Calculated properties

crystal, symmetry, system, method, remark, result, expt.
chalcopyrite CuGaSe2, I-42d, -1.6% uniaxial strain along [100], HSE06 hybrid DFT, -, volume 22.1 Å³ per atom, "unstrained CuGaSe2 (I-42d): volume = 21.76 Å³/atom (293 K, diffraction)"
tetragonal InGa2AsP2, "I-4m2, No. 119", -, MS-B86bl, -, computed band gap 0.92 eV, -
tetragonal sodium metagallate (NaGaO2), "I-42d, No. 122", "(100) plane strained biaxially by -3%, remaining dimensions unchanged", r2SCAN meta-GGA, -, static dielectric constant 6.5, -
SrPt6B2, P6/mmm, -, HSE06 hybrid DFT, -, density of states within about 0.2 eV of the Fermi level 0.205 states/eV per atom, -
trigonal Mg2Cd4S3Se3, "P3m1, No. 156", -, DFT-LDA, -, electron effective mass 0.12 electron masses, -
Sn4AsI5, C2/m, -, r2SCAN meta-GGA, -, hole mass (harmonic mean over directions) 0.138 m_e, -
rhombohedral SrPd2Ga, "R-3m, No. 166", -, DFT (PBEsol), -, elastic constant C13 33.17 GPa; elastic constant C33 78.11 GPa; elastic constant C44 17.15 GPa; Drude plasma energy (mean over directions) 5.889 eV; Drude plasma energy (in the basal plane) 6.843 eV; Drude plasma energy (along c) 3.222 eV, -
triclinic In2AlGaSe4, "P1, No. 1", -, SevenNet-l3i5 (machine-learned potential), -, formation energy -0.56 eV per atom, -
tetragonal CaMgZn2Al, "I-4m2, No. 119", (001)-plane biaxial strain: -0.75%, r2SCAN meta-GGA, without LO-TO splitting, highest zone-center phonon 278 cm⁻¹, -
orthorhombic NbGa, "Cmcm, No. 63", (010)-plane biaxial strain: -1%, r2SCAN meta-GGA, -, lowest optical phonon at the zone centre (negative if imaginary) 94.22 cm⁻¹, -
rhombohedral Sb2Se2Te, "R3m, No. 160", "uniaxially strained by -3% along [0001], zero transverse strain", PET-OMat-S+D3(BJ) (machine-learned potential), -, "energy relative to the unstrained cell 3.746 meV/atom; uniaxial stress, positive in tension -1.461 GPa", -
tetragonal La2Ag, "I4/mmm, No. 139", -, HSE06 hybrid DFT, doubtful, density of states within about 0.2 eV of the Fermi level 1.143 states/eV per atom, -
orthorhombic ScInZnSe3, "Cmcm, No. 63", (010)-plane biaxial strain: +1%, DFT (PBEsol), -, lowest optical phonon at the zone centre (negative if imaginary) 21.51 cm⁻¹, -
CsKSe, P42/mmc, -, MACE-MPA-0 (machine-learned potential), -, volume 46.8 Å³ per atom, -
monoclinic PtCo4Pd, "P2/m, No. 10", keeping the MnCo4Pd lattice, DFT (PBEsol), -, density of states within about 0.2 eV of the Fermi level 0.798 states/eV per atom; spin polarisation near the Fermi level -54.84 %; largest spin moment on one atom 1.781 μB, -
trigonal AlBNP, "P3m1, No. 156", under an applied pressure of 5 GPa, DFT-LDA, -, computed smallest direct gap 1.475 eV, -